Formula	Symmetry	Case	observed	Functional	Remark	Formation energy [eV/atom]
monoclinic Zr2Hf2S5Te3	Pm	-	-	r2SCAN+D3(BJ)-ATM	-	-1.54
trigonal ZnHg2MgS4	P3m1	-	-	DFT (LDA)	doubtful: it includes the strain energy of another functional's geometry	-0.69
orthorhombic Al3Cu2NiZrSc2	Amm2	-	-	PET-OMat-S (machine-learned potential)	-	-0.52
HgZn2S3	R3m	-	-	DFT-PBEsol	-	-0.59
triclinic V2BaF12	P1	2D sheet, 1 layer	-	SG4	doubtful: it includes the strain energy of another functional's geometry	-2.93
tetragonal Nb2TiAs	I-4	-	-	hybrid DFT (HSE06)	doubtful: it includes the strain energy of another functional's geometry	-0.64
trigonal In3NiRh2	P-3m1	-	-	OFR2	doubtful: it includes the strain energy of another functional's geometry	-0.32
monoclinic Pt4HfS4Se6	Cm	2D sheet, 1 layer	-	MACE-MPA-0+D3(BJ) (machine-learned potential)	-	-0.45
SrCaAg2As2	P-3m1	-	-	r2SCAN+rVV10	-	-0.89
tetragonal SrB2C2	I4/mcm	-	-	WC	doubtful: it includes the strain energy of another functional's geometry	-0.33
beta′-molybdenum(VI) oxide	-	-	MoO3 (Pnma): formation enthalpy -745.3 kJ/mol (298 K, Kubaschewski thermochemical tables)	hybrid DFT (HSE06)	doubtful: it includes the strain energy of another functional's geometry	-1.87
Y4CoNi3Sn2	Cm	-	-	PET-OMat-S (machine-learned potential)	doubtful: it relaxed to a cell whose proportions differ from the given one's by over 8%	-0.56
orthorhombic ordered Ga0.5Al0.5Sb	Pca21	-	-	hybrid DFT (HSE06)	doubtful: it includes the strain energy of another functional's geometry	-0.14
orthorhombic Al3Ni4Fe	Cmmm	-	-	hybrid DFT (HSE06)	not the ground state; doubtful: it includes the strain energy of another functional's geometry	-0.56
Ni3PdTi4	Cm	-	-	DFT-PBEsol	-	-0.42
triclinic ZnMg4STeSe3	P1	-	-	DFT-PBEsol	-	-1.04